Calculated properties

r2SCAN+rVV10, harmonic gives the Y-Ir-Sn compound Y<sub>2</sub>Ir<sub>2</sub>Sn (space group C2/c) a lowest r2SCAN vibrational frequency among modes that double the unit cell (negative for an imaginary mode) of 35 cm⁻¹, a highest q = 0 phonon frequency from the analytic part of the r2SCAN dynamical matrix of 198 cm⁻¹, a frequency of the lowest-lying optic mode at the Brillouin-zone centre (r²SCAN, imaginary taken as negative) of 67 cm⁻¹, an average phonon frequency (r2SCAN) of 121 cm⁻¹, a zero-point energy (ZPE) calculated with r2SCAN of 22.5 meV/atom and an upper-to-lower edge frequency ratio of the lowest phonon band gap (r2SCAN, 1 if no gap) of 1.04.

r2SCAN meta-GGA gives rock-salt lanthanum mononitride an average volume per atom of 18.7 Å3/atom. Experimentally, it has a volume of 18.62 Å³/atom (diffraction).

HSE06 hybrid DFT predicts that perovskite barium metastannate has a theoretical min. direct gap of 3.08 eV. In the lab, BaSnO3 (Pm-3m) shows a smallest direct gap of 3.5 eV (single crystal, onset of direct absorption, approximate, ellipsometry).

r2SCAN+rVV10 gives SrBiSe<sub>2</sub>F (space group Pmn2<sub>1</sub>) an average volume per atom of 25.0 Å3/atom.

isotropic Eliashberg theory in r2SCAN predicts that the Sc-Mg-Ru compound Sc<sub>6</sub>MgRu<sub>5</sub> (space group Immm) has an isotropic Migdal–Eliashberg critical temperature of 0.0 K.

r2SCAN, with independent particles gives PdAg2 (space group C2/m) a thin-film extinction coefficient (k) at λ = 365 nm of 2.35 and a thin-film refractive index (n) at λ = 365 nm of 1.57.

Boltzmann equation in r2SCAN+U, with Li's mass set to 63.5 predicts that lithium manganese vanadium oxide (LiMnVO<sub>4</sub>) (space group Cmcm) (temperature: 300, mass of: Li, mass: 63.5) has a r2SCAN+U BTE mode-averaged phonon linewidth normalized by frequency at 300 K with mass substitution on one element of 4.05 %, a relative coherence contribution to the lattice thermal conductivity at 300 K (BTE, r2SCAN+U, mass of one element modified) of 11.59 %, a four-phonon scattering fraction for heat-carrying phonons at 300 K (BTE, r2SCAN+U, one element's mass changed) of 11.5 % and a κ-weighted median phonon MFP at 300 K with mass substitution on one element (Boltzmann transport, r2SCAN with Hubbard U) of 20.3 nm.

HSE06 hybrid DFT predicts that NdBiO2Cl2 (space group P4/nmm) (remark: 4f levels left out) has a theoretical E<sub>gap</sub> of 3.73 eV.

r2SCAN meta-GGA gives the Sm-Pd-Ga compound Sm<sub>2</sub>Pd<sub>4</sub>Ga<sub>3</sub> (space group C2/m) an average volume per atom of 18.4 Å3/atom.

r2SCAN+U, from the elastic constants gives CaCoSi<sub>2</sub>O<sub>6</sub> (space group C2/c) a polycrystalline longitudinal sound velocity of 7.38 km s⁻¹, a polycrystalline transverse sound velocity of 4.13 km s⁻¹ and an elastic Debye temperature of 608 K.

PBEsol, from the optical spectrum gives Bi5Cu4S10 (space group C2/m) (wavelength: 555, thickness: 200) a Drude plasma energy ħω_p of 1.45 eV.

r2SCAN meta-GGA gives a (100) slab of zirconium niobium carbide (ZrNb<sub>5</sub>C<sub>4</sub>) (space group C2/m) a surface energy per unit area of 2.11 J/m^2.

r2SCAN+rVV10 predicts that ZrTeSe (space group P3m1) (remark: without scattering by electrons) has a κ<sub>L</sub> (avg., isotopically pure, 300 K, r2SCAN-BTE) of 7.07 W m-1 K-1.

r2SCAN meta-GGA gives niobium vanadium carbide (Nb<sub>2</sub>VC<sub>2</sub>) (space group R-3m) a volumetric mass density of 7.21 g cm⁻³, an energy relative to competing phases of 89 meV/atom, a cohesive energy of the solid of 7.11 eV/atom and an electronic DOS g(E<sub>F</sub>) of 0.38 per eV per atom.

G0W0@r2SCAN (with r2SCAN's spin-orbit coupling added) gives calcite LuBO3 (space group R-3c) a theoretical min. direct gap (G0W0, incl. SOC) of 8.20 eV and a theoretical G0W0+SOC direct–fundamental gap difference of 0.35 eV.

phonons alone in PBEsol, with the spins held in order, at 300 K gives the Fe-Ni compound Fe<sub>7</sub>Ni<sub>2</sub> (space group Fmmm) a resistivity due to electron-phonon scattering at 300 K of 7.16 micro-ohm cm and an electronic mean free path ℓ (300 K, phonon scattering only) of 19.7 nm.